Computed values

compound & space group & system & theory & remark & result & experimental value \\
\hline
BaPbFeBiO6 & F-43m & spins ferromagnetic & DFT (PBE) & - & largest atomic spin magnetic moment 2.370 μ_B & - \\
ZrC & P63/mmc & at 10 GPa & r2SCAN+rVV10 & - & Fermi-level density of states 0.142 states/eV per atom & - \\
O$_{5}$Pb$_{2}$S & C2/m, #12 & - & DFT (PBE) & - & V/N 16.5 Å3/atom & volume 15.39 Å³/atom (diffraction) \\
bcc Ni & - & - & DFT (PBEsol) & - & density ρ 9.329 g/cm³; ⟨d$_{NN}$⟩ 2.385 Å; a 2.754 Å; minimum distance from Ni to any other atom 2.385 Å & Ni (Fm-3m): density 8906 kg/m³ (293 K); Ni (bcc, Im-3m): a = 2.82 Å (film, for GaAs(001), epitaxial on GaAs(001), grown at 170 K) \\
LuO$_{4}$Ta & Pnc2, #30 & - & r2SCAN+rVV10 & doubtful: it relaxed to a cell whose proportions differ from the given one's by over 8%; without LO-TO splitting & top zone-centre optical mode 809 1/cm & - \\
As$_{3}$Mn$_{2}$O$_{10}$ & P2$_{1}$/m, #11 & - & PBE+U & - & largest atomic spin magnetic moment 4.340 μ_B & - \\
TaVO5 & I4mm & - & DFT (r2SCAN) & - & V/N 16.9 Å3/atom & TaVO5 (Pnma): volume 16.19 Å³/atom (diffraction) \\
NiPt$_{2}$RuSi$_{2}$ & R-3m, #166 & at p = 10 GPa & DFT (LDA) & - & DOS within ~0.2 eV of E$_{F}$ 0.817 states/eV per atom & - \\